DFT results

NaLiTl2Te4 in I-42m by HSEsol -> magnetic moment per atom 0.00 μB per atom
PbReO4Cl in Pmn21 by DFT-PBE -> ρ 5.88 g/cm3, decomposition energy (negative if stable) 9 meV per atom, energy of cohesion 5.09 eV atom⁻¹
Mn$_6$Fe$_3$Se$_{10}$ in #21 by DFT (r2SCAN) -> stabilisation of the most favourable collinear or non-collinear magnetic structure with respect to FM 218 meV per magnetic atom
KInP$_2$ in #20 by r²SCAN+rVV10 -> atomic volume 27.4 Å³ per atom
SrHfO3 in R-3 by r²SCAN, under hydrostatic pressure -> bulk modulus from hydrostatic compression 123 GPa
PdRb2I6 in Fm-3m, No. 225 by HSE06 with spin-orbit coupling -> difference between the direct and fundamental band gaps (HSE06+SOC) 0.18 eV, E$_g$(HSE06) − E$_g$(HSE06+SOC) 0.07 eV
ZnPtO3 in R-3 by DFT (r2SCAN) -> ρ 9.44 g/cm3, energy of cohesion 4.15 eV atom⁻¹
CaLa$_3$Ni$_4$O$_{12}$ in #111 by DFT (r2SCAN) -> magnetic moment per atom 0.15 μB per atom
LuCo$_4$In in #216, double counting: fixed, kelvin: 600 by PBEsol+DMFT at 600 K with a fixed double counting -> magnetic-ion PDOS normalized to the total DOS at the poorer DMFT gap edge (0 when the gap is absent or determined by a wide band) 0.0 %, average long-lived magnetic moment of the Co atoms from DMFT 0.7 Bohr magnetons
BiF$_3$ in #82 by DFT (r2SCAN) -> magnetic moment per atom 0.00 μB per atom
Fr$_5$I$_3$BrCl in #99 by r²SCAN+rVV10 -> atomic volume 44.7 Å³ per atom
Er3Rh5Al2 in R-3m by DFT (r2SCAN) (remark: 4f moments left out) -> magnetic moment per atom 0.00 μB per atom
Sc$_2$V$_3$F$_{15}$ in #25 by r²SCAN+U -> ρ 2.78 g/cm3, decomposition energy (negative if stable) 20 meV per atom
Y3Pt4In4 in Pbam by the learned potential PET-MAD, at its own relaxed structure and not DFT's -> V$_0$ (MLIP-relaxed structure) 21.27 Å³ per atom, MLIP formation energy (MLIP-relaxed structures) -0.907 eV atom⁻¹, ΔE$_{MLIP}$ vs. competing phases (all phases MLIP-relaxed) 139 meV per atom
trirutile CoSb$_2$O$_6$ by DFT (r2SCAN) -> site magnetic moment (max.) 2.57 Bohr magnetons, saturation magnetic polarisation J$_s$ 0.35 T, absolute DOS spin polarization at E$_F$ 66 %; vs expt.: ordered moment 3.3 μB (powder, for Co, neutron diffraction)
Li$_2$YCuAs$_2$ in #156 by DFT-PBE -> ρ 5.18 g/cm3, decomposition energy (negative if stable) -9 meV per atom, energy of cohesion 3.69 eV atom⁻¹, electronic density of states at the Fermi level N(E$_F$) 0.02 per eV per atom
RaHgSe$_2$ in #26 by r²SCAN+rVV10 -> magnetic moment per atom 0.00 μB per atom
Pb4HgS5 in P1 by r²SCAN+rVV10 -> atomic volume 26.0 Å³ per atom
Ac$_2$MgVO$_6$ in #53 by r²SCAN+U -> ΔH$_f$ -3.33 eV atom⁻¹
A15 Zr$_3$Au in #223 by DFT (r2SCAN) -> ΔH$_f$ -0.38 eV atom⁻¹
BaCu$_6$P$_2$ in #139 by r²SCAN+rVV10 -> magnetic moment per atom 0.00 μB per atom
KInBi$_2$ in #139 by DFT (LDA) -> ρ 7.68 g/cm3, electronic density of states at the Fermi level N(E$_F$) 0.273 per eV per atom
Ba$_2$IrH$_5$ in #31 by DFT (r2SCAN) -> magnetic moment per atom 0.00 μB per atom
La$_2$Al$_3$I$_{12}$Br$_3$ in #167 by DFT (r2SCAN) -> ρ 4.45 g/cm3, decomposition energy (negative if stable) 49 meV per atom, energy of cohesion 3.13 eV atom⁻¹